We ran DFT-LDA on CsRbGe2I6 (Pm, monoclinic) and found that its electron band mass is 0.46 m0. When unstrained Ta2O5 (Pmmm) is measured, the volume is 12.73 Å³/atom (diffraction). When tantalum pentoxide (Pmmn, orthorhombic) (ε_biax = +1.5% in the (100) plane) is calculated with DFT (PBE), the cell volume per atom is 14 Å3/atom. When an isolated sheet of AsSbSTe2 is calculated with r2SCAN meta-GGA, the theoretical band gap is 1.0 eV. We ran DFT (PBEsol) on Ga3AlIn2N6 (P31m) and found that its lowest q = 0 optical phonon frequency ν_opt (minus sign if imaginary) is 116.8 cm^-1.